vdW-DF3-opt1 gives Ag1 Al1 Se2 [P4<sub>2</sub>/m] (remark: without LO-TO splitting) a highest phonon wavenumber at q = 0 (without LO–TO splitting) of 423 cm-1.

r²SCAN predicts that Ta2NbCN2 [Pm] (+4.5% shear strain between [100] and [010]) has a lowest zone-center optical phonon frequency (negative if imaginary) of 129.6 cm-1.

BLYP predicts that Au1 P1 Sr2 [Fm-3m] has a c<sub>44</sub> of 19.02 GPa, a Hill-averaged Poisson ratio of 0.259, a longitudinal sound speed in the polycrystalline material of 3.772 km s⁻¹, a transverse wave speed c<sub>T</sub> in a polycrystalline solid of 2.151 km s⁻¹ and a Debye temperature from elastic constants of 233.9 K.

r²SCAN predicts that Cl4 Cu1 Ga1 [I-4] (+1% (001) biaxial strain) has a cell parameter a of 5.514 Å, a unit-cell parameter c of 10.05 Å, a calculated density of 2.989 g/cm³, a mean nearest-neighbour distance of 2.217 Å, a minimum first-shell coordination distance d<sub>min</sub> of Ga of 2.197 Å and a longest Ga bond length in the first coordination shell of 2.197 Å.

HSE gives hafnon (HfSiO<sub>4</sub>) (-1.5% (001) biaxial strain) a calculated minimum direct band gap of 7.757 eV.

r²SCAN predicts that ordered Cs<sub>0.5</sub>Rb<sub>0.5</sub>Br [P-6m2] (superlattice with a 1 + 1 repeat) has a Γ-point frequency of the computational cell's topmost phonon branch of 96.06 cm-1.

LDA (VWN) gives Ni4 Sn1 Y1 [Cmmm] a density of electronic states g(E) within roughly 0.2 eV on either side of the Fermi level of 0.767 states/eV per atom.

GGA-PBEsol predicts that Mg3AuCu2 [P-3m1] has an average volume per atom of 15.8 Å³/atom.

GGA-PBEsol predicts that Pt1 Ta2 Ti3 [R-3m] has a lowest zone-center optical phonon frequency (negative if imaginary) of 77.10 cm-1.

AM05 gives ordered Ta<sub>0.5</sub>Nb<sub>0.5</sub>Mo [C2/m] an E<sub>form</sub> of -0.08 eV atom⁻¹.

DFT-LDA gives Ba2Sr2Ti2Se7S [P1] (remark: doubtful) a direction-averaged hole mass m<sub>h</sub> (harmonic mean) of 1.253 m₀.

GGA-PBEsol predicts that K3 Nb2 O8 Sc1 [P-3m1] (lattice parameters set to K<sub>3</sub>LuNb<sub>2</sub>O<sub>8</sub> values) has a relative permittivity ε<sub>r</sub> (electronic contribution, averaged over directions) of 3.388, a static refractive index n(0) averaged over directions of 1.841 and an optical anisotropy Δn (n<sub>e</sub> − n<sub>o</sub>) of -0.001.

GGA-PBEsol predicts that zinc-blende AlP [F-43m] (remark: without LO-TO splitting) has a highest phonon wavenumber at q = 0 (without LO–TO splitting) of 434 cm-1. Experiment gives it a zone-centre TO phonon of 439 cm⁻¹ (sphalerite, 298 K).

GGA-PBEsol predicts that ordered Mg<sub>0.5</sub>Cd<sub>0.5</sub>S [P3m1] ([1-100] axis strained uniaxially by -2%) has a lowest zone-center optical phonon frequency (negative if imaginary) of 58.37 cm-1.

r²SCAN+D3(BJ)+SOC predicts that Na5CuSbAs [R3m] has a m<sub>e</sub>* of 0.54 m₀.

DFT-LDA predicts that Ag2 Mo3 O16 Te3 [C2] has a calculated band gap of 1.72 eV. As measured, Ag2 Mo3 O16 Te3 (C2) has a band gap of 2.85 eV.

WC gives Au1 Rb1 S1 Se1 [Pmc2<sub>1</sub>] a m<sub>e</sub>* of 0.67 m₀.

HSE predicts that N6 Zn1 [C2] has a cell parameter a of 11.17 Å, a b-axis length of 5.778 Å, a calculated density of 2.355 g/cm³, a mean nearest-neighbour distance of 1.275 Å and a lattice angle β of the conventional cell of 116.2 °.

BLYP predicts that Sc3InGa2N6 [P3m1] has a direction-averaged hole mass m<sub>h</sub> (harmonic mean) of 0.512 m₀.

r²SCAN+D3(BJ)-ATM predicts that F4 O2 Os1 Rb2 [C2/m] (+1.5% shear, axes [010] and [100]) has a lowest zone-center optical phonon frequency (negative if imaginary) of 71.88 cm-1, a relative permittivity ε<sub>r</sub> (electronic contribution, averaged over directions) of 2.574 and a static refractive index n(0) averaged over directions of 1.604.

GGA-PBEsol gives Rb1 S2 Y1 [R-3m] (under 0.5 GPa) a cell parameter a of 4.005 Å, a unit-cell parameter c of 22.59 Å, a calculated density of 3.786 g/cm³, a mean nearest-neighbour distance of 2.868 Å, a minimum first-shell coordination distance d<sub>min</sub> of S of 2.737 Å and a longest S bond length in the first coordination shell of 2.737 Å. In experiments on Rb1 S2 Y1 (R-3m) at ambient pressure, a = 4.044 Å (X-ray diffraction).

PBE0 gives cubic perovskite CsCaBr<sub>3</sub> [Pm-3m] (+1% uniaxial deformation along [001], cell otherwise fixed) a calculated minimum direct band gap of 6.658 eV.

r²SCAN predicts that Nb5 Sn2 V1 [P-4m2] has an E<sub>form</sub> of -0.18 eV atom⁻¹.

r²SCAN predicts that InGa3P2As2 [P-4m2] has a bulk modulus B of 75 GPa.